Al6NP4As (space group P3m1); M06-SX; theoretical energy gap: 1.19 eV
Ca2Ga2O5 (space group Ima2), -2% biaxial strain in the (001) plane; DFT (r2SCAN); lattice constant a: 14.33 angstrom; unit-cell parameter b: 5.477 angstrom; unit cell dimension c: 5.446 angstrom; density: 4.656 g/cc; average nearest-neighbor distance: 1.962 angstrom; shortest Ca–neighbor distance in the first coordination shell: 2.277 angstrom
beta-Ca3N2; DFT-PBEsol; theoretical smallest valence-to-conduction band gap at the same k-point: 0.989 eV; vs measured: Ca3N2 (α, anti-bixbyite, Ia-3): band gap = 1.55 eV
tetragonal LaAu2Zn2 (space group I4/mmm, No. 139); MACE-MPA-0 (machine-learned potential); heat of formation: -0.57 eV/atom
orthorhombic Cs2Ag2HfSe4 (space group C222, No. 21); DFT-PBEsol; V/N: 30.4 A^3/atom
beta-MgMoO4, (001) in-plane biaxial strain of -2.25%; PBEsol0; theoretical energy gap: 5.98 eV; vs measured: MgMoO4 (C2/m): optical gap = 4.97 eV (the energy at which the edge's Urbach tails converge, from 100 to 500 K, by optical absorption, on a single crystal)
tetragonal V5RhZn2 (space group P-4m2, No. 115); MACE-MPA-0 (machine-learned potential); V/N: 13.5 A^3/atom
monoclinic CoCu5 (space group P2/m, No. 10), keeping the AlCu5 lattice; DFT-PBEsol; average nearest-neighbor distance: 2.527 angstrom; average distance from the Co site to its 12 nearest neighbors: 2.554 angstrom
tetragonal WNi4 (space group I4/m, No. 87), (110) in-plane biaxial strain of +1.5%; DFT-PBEsol; V/N: 11.4 A^3/atom; vs measured: unstrained WNi4 (I4/m): volume = 11.67 Å³/atom (diffraction)
orthorhombic PbPtO3 (space group Cmcm, No. 63); LMBJ (remark: doubtful); CBM effective mass: 1.02 mₑ
triclinic MgMn2NbO6 (space group P1, No. 1); hybrid DFT (HSE06); heat of formation: -2.40 eV/atom
Cs4CdAs2 (space group R-3m); DFT (r2SCAN); bulk modulus B0: 12 GPa
trigonal Pb3Hg5S8 (space group P3m1, No. 156); DFT (r2SCAN); density: 6.664 g/cc; average nearest-neighbor distance: 2.621 angstrom; lattice constant a: 4.225 angstrom; unit cell dimension c: 30.31 angstrom; average distance from the Hg site to its 4 nearest neighbors: 2.578 angstrom
Pb2STe (space group R-3m); DFT-PBEsol; Debye temperature derived from elastic moduli: 203.7 K
hexagonal Ta3Ru3GeSi2 (space group P-62m, No. 189); DFT-PBEsol; heat of formation: -0.57 eV/atom
rhombohedral LiTePSe (space group R3m, No. 160); DFT (r2SCAN) (remark: doubtful: the gap is so narrow that the bands may be inverted); CBM effective mass: 0.07 mₑ
tetragonal LaAgS (space group P4/nmm, No. 129); MACE-MPA-0 (machine-learned potential); softest optical mode frequency at q = 0 (negative if unstable): 10.42 cm⁻¹
half-Heusler LiInSi; DFT-PBEsol; VRH shear modulus G: 42.94 GPa; Hill Young's modulus EH: 102.4 GPa; elastic constant C11: 104.1 GPa; elastic constant C12: 31.16 GPa; elastic constant C44: 47.88 GPa; νH: 0.192
tetragonal Ga4AlAs5 (space group I-4, No. 82), (001) in-plane biaxial strain of +1%; DFT (LDA); theoretical smallest valence-to-conduction band gap at the same k-point: 0.655 eV; vs measured: Al0.2Ga0.8As (alloy, F-43m): band gap = 1.76 eV (film, low temperature, -400 mV bias, photocurrent onset)
Pb2Te5 (space group C2/m); DFT (r2SCAN); heat of formation: -0.17 eV/atom
trigonal GeP4S7 (space group P-3m1, No. 164); DFT (LDA); CBM effective mass: 0.24 mₑ
monoclinic Mg3ZnGe8O20 (space group Pm, No. 6); DFT (r2SCAN); energy at which optical absorption first reaches 10 per micrometre: 4.927 eV; power reflection coefficient at 589 nm: 9.993 %; refractive index n (λ = 589 nm): 1.925; optical constant k at λ = 589 nm: 0.000; refractive index n (λ = 193 nm): 2.067; optical constant k at λ = 193 nm: 0.434
trigonal CsScMnI6 (space group P312, No. 149), (0001) plane strained biaxially by +3%, remaining dimensions unchanged; WC; maximum local spin moment: 4.423 μ_B
trigonal Na2SrSe2 (space group P-3m1, No. 164), (11-20) in-plane biaxial strain of +2%; WC; directionally averaged hole effective mass (harmonic mean): 0.602 mₑ
tetragonal BeCaO2 (space group I-42d, No. 122); DFT (r2SCAN); directionally averaged hole effective mass (harmonic mean): 1.330 mₑ; VRH shear modulus G: 56.17 GPa; Hill Young's modulus EH: 148.2 GPa; elastic constant C11: 311.3 GPa; elastic constant C12: 97.60 GPa
AuCuBi2O2Se2 (space group P-4m2); AM05 (remark: doubtful: it includes the strain energy of another functional's geometry); heat of formation: -0.54 eV/atom
AgCoCl3 (space group Cmc21); r2SCAN+D3(BJ); heat of formation: -0.85 eV/atom
orthorhombic Au4AgSb (space group Cmmm, No. 65); SG4; V/N: 18.1 A^3/atom
Ti2ZnN MAX phase, (0001) in-plane biaxial strain of -1%; vdW-DF-cx; theoretical energy gap: 0.00 eV
Cd7PbS7Se (space group R3m); DFT-PBEsol; V/N: 26.2 A^3/atom
FeTiAs (space group P-62m); DFT (LDA); density of electronic states g(E) within roughly 0.2 eV on either side of the Fermi level: 0.915 states/eV per atom; spin polarization P close to the Fermi level: -38.03 %; maximum local spin moment: 1.672 μ_B
trigonal TiMoS2Te2 (space group P3m1, No. 156); v2-sregTM; density of electronic states g(E) within roughly 0.2 eV on either side of the Fermi level: 0.324 states/eV per atom